Ni$_2$LaGe (Cmcm), (001) in-plane biaxial strain of -1.6% by DFT-HSE06 => calculated electronic band gap 0.00 eV
Al$_3$Cu$_2$CoNbScLi (Pm) by DFT-PBEsol (remark: without LO-TO splitting) => highest phonon wavenumber at q = 0 (without LO–TO splitting) 373 cm⁻¹
rock-salt NbC, +1.12% [110]/[001] shear strain by DFT-HSE06 => E(ε) − E(0) 0.958 meV/atom, shear stress σ$_s$ 2.363 GPa
CuNa$_6$S$_4$ (P6$_3$mc) by DFT-PBEsol => ΔE$_f$ -0.89 eV/atom
SbSeBr (P3m1) by HSE06+D3 => calculated minimum direct band gap 1.496 eV
PtTiS$_2$Se$_2$ (P-3m1), (11-20) in-plane biaxial strain of -0.75% by r2SCAN+rVV10 => cell parameter a 3.555 Å, cell parameter along the c axis 11.23 Å, ρ 6.249 g/cm³, nearest-neighbor distance averaged over all atoms 2.466 Å, d$_{min}$(Pt–first shell) 2.480 Å, longest Pt–X distance (X = first-shell neighbor) 2.484 Å
In$_3$B$_2$SbAs$_4$ (Imm2) by DFT-r2SCAN => cell parameter a 3.890 Å, b 3.973 Å, cell parameter along the c axis 29.85 Å, ρ 5.669 g/cm³, nearest-neighbor distance averaged over all atoms 2.388 Å, d$_{min}$(In–first shell) 2.574 Å
Cd$_2$AuPd$_5$ (I4/mmm) by DFT-r2SCAN => average DOS within approximately ±0.2 eV of the Fermi level 0.597 states/eV per atom
C15 Fe$_2$Zr (Fd-3m) by DFT-PBEsol => average DOS within approximately ±0.2 eV of the Fermi level 0.891 states/eV per atom, near-E$_F$ spin polarization -19.25 %, maximum site-projected spin moment 1.712 Bohr magnetons [measured: ordered moment = 2.11 μB (for Fe, leaving out a diffuse negative magnetisation, at 4.2 K, by polarised neutron diffraction, on a single crystal)]
ordered Ni$_3$Si$_{0.5}$Ge$_{0.5}$ (P4/mmm), ordering with P4/mmm symmetry, 67% of pairs unlike by DFT-PBEsol => mean atomic volume 10.7 Å³ per atom
In2MoO6 (I-42m) by PET-OMAD-S (machine-learned potential) => bulk modulus 141 GPa
PbCuNi$_2$ (Pmmn) by DFT-r2SCAN => mean atomic volume 13.8 Å³ per atom
SnRb$_2$Se$_2$O$_8$ (R-3m) by DFT-HSE06 => calculated electronic band gap 4.44 eV
C$_{14}$H$_{14}$I$_2$N$_2$OZn (P-1) by GW (G₀W₀@PBEsol) => calculated minimum direct band gap 3.882 eV
Ru$_6$TiSi$_5$ (Cmmm), -0.5% axial strain in the [010] direction by DFT-HSE06 => mean atomic volume 12.4 Å³ per atom
CS$_2$ (P4$_2$/mnm) by r2SCAN+D3(BJ) => ρ 1.562 g/cm³, nearest-neighbor distance averaged over all atoms 1.551 Å, cell parameter a 5.284 Å, cell parameter along the c axis 5.796 Å, mean distance between the S site and its first-shell neighbors 1.551 Å [measured: CS2 (phase not stated): density = 1.5539 g/cm³ (157.5 K)]